Computed values

compound, space group, measured, theory, shear modulus [GPa], Young's modulus [GPa]
Cu1 In3 Se5, P1, -, r²SCAN+rVV10, 19, 48
LiCd2InSe4, Cm, -, DFT-r2SCAN, 15, 39
P1 Te1 Zr2, R3m, -, DFT-r2SCAN, 62, 156
bcc Fe, Im-3m, "shear modulus = 82 GPa (α, 293 K), Young's modulus = 197 GPa (refined iron)", DFT-r2SCAN, 67, 177
Tb5ZnS4, I4/m, -, DFT-r2SCAN, 53, 133
Mo1 Zn7, Fm-3m, -, DFT-r2SCAN, 51, 135
Sn2 Sr1, P-3m1, -, r²SCAN+rVV10, 22, 56
K1 Rh1 Sn1, P4/nmm, -, DFT-r2SCAN, 16, 39
Zr4Al3, P6/mmm, -, DFT-r2SCAN, 87, 207
Cl1 Ho1 O3 Te1, Pnma, -, r²SCAN+rVV10, 18, 49
Ag1 Cu2 Sb1 Te4, I-42m, -, r²SCAN+rVV10, 18, 47
Hf1 Mo7 S16, Cm, -, r²SCAN+D4, 36, 88
L12 scandium trialuminide, -, "shear modulus = 68.4 GPa (polycrystal, ultrasonic pulse echo), Young's modulus = 166 GPa (295 K)", r²SCAN+rVV10, 82, 191
Al2 W1 Zn1, I4/mmm, -, DFT-r2SCAN, 120, 290
Ag1 N1 Zr3, Cmcm, -, DFT-r2SCAN, 64, 167
Sc3GaO6, P1, -, DFT-r2SCAN, 81, 213